Calculations on TiAs2S5 (C2, #5) with r2SCAN+rVV10 yield a computed excess of a free layer's least direct gap over its band gap of 0.00 eV, a depth of a free layer's highest filled level below the vacuum's of 5.75 eV, a step in the vacuum level across a free layer of 0.00 eV, a computed excess of a free layer's band gap over the crystal's of 0.30 eV and a net moment of a free layer of 0 μB per nm². Calculations on Cd2CrO4 (Fd-3m, #227) with DFT-PBE yield a largest atomic moment of 0.75 μB, a magnetisation of 0.00 T and a lead of parallel spins over the best other order of -14 meV per magnetic atom. Calculations on ordered GaAs0.5P0.5 (P3m1, #156) with an optimally tuned hybrid (PBE-based) yield a tuned share of exact exchange at short range of 26.6 % and a spread of the Wannier function that it's tuned on of 3.30 Å². With DFT-r2SCAN, we obtain for TlMn3O6 (Cmcm, #63) a density of 5.35 g/cm³, an energy above competing phases of 17 meV/atom and a cohesive energy of 4.73 eV/atom. Calculations on LiCrB2O5 (P-1, #2) with r2SCAN+U yield a largest atomic moment of 2.38 μB, a magnetisation of 0.00 T and a lead of parallel spins over the best other order of -3 meV per magnetic atom. With DFT-PBE, we obtain for diopside (CaMgSi2O6) (C2/c) (no spin) a volume of 11.4 Å³/atom. When CaMgSi2O6 (C2/c) is measured, the volume is 10.98 Å³/atom (diffraction). With DFT-HSE06, we obtain for Ba4As2O (I4mm, #107) a computed band gap of 1.23 eV. Calculations on CdI2-type TiCl2 with DFT-r2SCAN yield a largest atomic moment of 1.43 μB and a magnetisation of 0.00 T. Calculations on CaFeF5 (C2/c, #15) with DFT-r2SCAN yield a largest atomic moment of 3.98 μB, a magnetisation of 0.00 T and a lead of parallel spins over the best other order of -52 meV per magnetic atom. With r2SCAN+rVV10, we obtain for Tl2PbHfS4 (C2/c, #15) a density of 7.59 g/cm³, an energy above competing phases of -9 meV/atom and a cohesive energy of 4.41 eV/atom. With DFT-PBE, we obtain for K2Mn(SeO3)2 (R-3m) a net moment of 0.00 μB/atom. With DFT-r2SCAN, we obtain for LiMgGaH6 (C2) an energy of formation of -0.16 eV/atom.